Calculations on AlCu (space group P3m1) with DFT (PBEsol) yield a lattice constant a of 2.745 Å, a cell length c of 8.268 Å, a mass per unit volume of 5.574 g/cm³ and an average nearest-neighbor distance of 2.531 Å. Experiment gives AlCu (body-centered orthorhombic) a density of 5.13 g/cm³.
Calculations on rutile OsO2 with DFT (PBEsol) yield a lattice constant a of 4.455 Å, a cell length c of 3.181 Å, a mass per unit volume of 11.69 g/cm³, an average nearest-neighbor distance of 1.945 Å, a shortest Os nearest-neighbour distance of 1.945 Å and a distance from Os to its farthest first-shell neighbor of 1.995 Å. When OsO2 (P42/mnm) is measured, a = 4.499, c = 3.186 Å (powder XRD) and the density is 11.37 g/cm³ (single crystal).
With DFT (PBEsol), we obtain for the indium aluminum phosphide InAlP2 (space group P-4m2, No. 115) (uniaxial [110] strain of +1.6%) a lattice constant a of 4.029 Å, a cell length c of 5.633 Å, a mass per unit volume of 3.700 g/cm³, an average nearest-neighbor distance of 2.424 Å, a shortest P nearest-neighbour distance of 2.389 Å and a distance from P to its farthest first-shell neighbor of 2.532 Å.
Calculations on wurtzite CdS with DFT (PBEsol) yield a lattice constant a of 4.130 Å, a cell length c of 6.721 Å, a mass per unit volume of 4.832 g/cm³, an average nearest-neighbor distance of 2.525 Å, a shortest S nearest-neighbour distance of 2.525 Å and a distance from S to its farthest first-shell neighbor of 2.530 Å. When it is measured, a = 4.136, c = 6.714 Å (hexagonal, 300 K) and the density is 4.82 g/cm³ (300 K).
With r2SCAN+D3(BJ), we obtain for SiC (space group Cmmm, No. 65) a lattice constant a of 3.790 Å, a unit cell dimension b of 9.627 Å, a cell length c of 3.141 Å, a mass per unit volume of 2.324 g/cm³, an average nearest-neighbor distance of 1.620 Å and a shortest C nearest-neighbour distance of 1.370 Å. In experiments on SiC (6H, P63mc), the density is 3.21 g/cm³.
Calculations on wurtzite AlP with DFT (PBEsol) yield a lattice constant a of 3.862 Å, a cell length c of 6.340 Å, a mass per unit volume of 2.351 g/cm³, an average nearest-neighbor distance of 2.367 Å and an average distance from P to its 4 nearest neighbors of 2.369 Å. Experiment gives AlP (F-43m) a density of 2.38 g/cm³ (298 K).
With DFT (PBEsol), we obtain for antifluorite Be2C a lattice constant a of 4.313 Å, a mass per unit volume of 2.486 g/cm³ and an average nearest-neighbor distance of 1.868 Å. When it is measured, a = 4.342 Å (fluorite type) and the density is 2.42 g/cm³.
Calculations on TiTaW2 (space group Cmm2) with DFT (PBEsol) yield a lattice constant a of 3.173 Å, a unit cell dimension b of 4.538 Å, a cell length c of 9.008 Å, a mass per unit volume of 15.27 g/cm³ and an average nearest-neighbor distance of 2.715 Å.
With r2SCAN meta-GGA, we obtain for hieratite (K2SiF6) a lattice constant a of 8.017 Å, a mass per unit volume of 2.840 g/cm³ and an average nearest-neighbor distance of 1.956 Å. In the lab, K2SiF6 (Fm-3m) shows a = 8.19 Å (J1_1 (K2PtCl6 type), diffraction) and a density of 2.665 g/cm³ (hieratite, synthetic).
Calculations on alpha′-InAg3 (space group Pm-3m, No. 221) with DFT (PBEsol) yield a lattice constant a of 4.140 Å, a mass per unit volume of 10.26 g/cm³, an average nearest-neighbor distance of 2.927 Å, a shortest Ag nearest-neighbour distance of 2.927 Å and a distance from Ag to its farthest first-shell neighbor of 2.927 Å. In the lab, it shows a = 4.144 Å (diffraction).
Calculations on the tantalum silicide Ta2Si (space group I4/mcm, No. 140) with DFT (PBEsol) yield a lattice constant a of 6.139 Å, a cell length c of 5.037 Å, a mass per unit volume of 13.65 g/cm³ and an average nearest-neighbor distance of 2.586 Å. Measurements on it find a = 6.157, c = 5.04 Å (CuAl2 type) and a density of 13.56 g/cm³ (Al2Cu type).
Calculations on A15 V3Si with DFT (PBEsol) yield a lattice constant a of 4.651 Å, a mass per unit volume of 5.971 g/cm³ and an average nearest-neighbor distance of 2.394 Å. In experiments on it, a = 4.71 Å and the density is 5.74 g/cm³ (cubic).